Q: What does PET-MAD-S 1.6+D3(BJ) (machine-learned potential) give for ordered Hf0.5Zr0.5Se2 (#12)?
A: The mean atomic volume is 25.3 Å³/atom.

Task: estimate the r2SCAN result for Sn2SeO3 (#166).
Answer: mean atomic volume 17.1 Å³/atom

Task: estimate the bond-order (force field) result for ordered Zn0.25Cd0.75Te (#215).
Answer: mean atomic volume 32.3 Å³/atom

Task: estimate the LDA result for ordered Si0.625Ge0.375 (#215).
Answer: mean atomic volume 20.3 Å³/atom

Q: What does MACE-MPA-0 (machine-learned potential) give for double perovskite Ca3WO6?
A: The mean atomic volume is 13.4 Å³/atom.
Measurements on it find a volume of 12.91 Å³/atom (diffraction).

Q: What does PBEsol give for MgNiO2 (#166)?
A: The mean atomic volume is 9.1 Å³/atom.

Q: What does SCAN give for 3C-SiC (F-43m)?
A: The mean atomic volume is 10.4 Å³/atom.
When it is measured, the volume is 10.35 Å³/atom (diffraction).

Q: What does PBE give for La2MgIn9 (#164)?
A: The mean atomic volume is 27.0 Å³/atom.